At the SevenNet-0 (machine-learned potential) level, AsBrHg2 (#156) shows a lowest optical phonon at the zone centre (negative if imaginary) of -71.23 cm⁻¹.
At the PET-OMat-S (machine-learned potential) level, GeO5W (#26) shows a bulk modulus of 190 GPa.
According to SCAN, NbTaW2 (#10) has a density of states within about 0.4 eV of the Fermi level of 0.660 states/eV per atom.
At the GGA-PBE level, wurtzite magnesium telluride ((0001) plane strained biaxially by +1.5%, remaining dimensions unchanged) (remark: without LO-TO splitting) shows a highest zone-center phonon frequency of 245 cm⁻¹.
At the GGA-PBEsol level, BiFe2O6Ru (#146) (pressure: 5 GPa) (remark: not the ground state) shows a volume of 10.6 Å³ per atom.
According to LDA (VWN), Ga3InS3Se (#156) has a mean electron effective mass of 0.14 electron masses.
According to PBE+D3(BJ), Ge4SSe7 (#5) ((010) plane strained biaxially by +1.5%, remaining dimensions unchanged) has a mean electron effective mass of 0.81 electron masses.
According to PET-OMat-S (machine-learned potential), CuTi (#166) has a volume of 14.4 Å³ per atom. As measured, CuTi (P4/mmm) has a volume of 14.08 Å³/atom (diffraction).
At the GGA-PBE level, GeHfN8Si2Sn2 (#6) shows a calculated band gap of 1.67 eV.
According to mBJ, AlGa5N6 (#146) has a calculated smallest direct gap of 3.432 eV.
According to PET-OMat-S (machine-learned potential), AlBiFe2O6 (#146) has an elastic constant C44 of 63.05 GPa, a Poisson's ratio (Hill average) of 0.311, a longitudinal speed of sound in a polycrystal of 6.133 km/s, a transverse speed of sound in a polycrystal of 3.210 km/s and an elastic Debye temperature of 474.4 K.
According to GGA-PBEsol, MgPtScSi (#186) has a lattice constant a of 4.306 Å, a lattice constant c of 8.622 Å, a density of 7.015 g/cm³, a mean distance to the nearest neighbour of 2.653 Å, a shortest distance from Pt to its first shell of neighbours of 2.486 Å and a longest distance from Pt to its first shell of neighbours of 2.486 Å.
At the rev-vdW-DF2 level, Bi2GaSbTe6 (#8) ((100) plane strained biaxially by +1.5%, remaining dimensions unchanged) (remark: doubtful) shows a density of states within about 0.2 eV of the Fermi level of 0.126 states/eV per atom.
At the PET-MAD-S 1.6 (machine-learned potential) level, Ba2ZrTiO6 (P4mm) (+1% uniaxial strain along [100]) (remark: without LO-TO splitting) shows a highest zone-center phonon frequency of 730 cm⁻¹.
According to LDA, AlFeLa2O6 (#123) has a net magnetic moment of 0.37 μB per atom.
At the PET-MAD-S 1.6 (machine-learned potential) level, AlCd (#166) (remark: doubtful: it relaxed to a cell whose proportions differ from the given one's by over 8%; without LO-TO splitting) shows a highest zone-center phonon frequency of 234 cm⁻¹.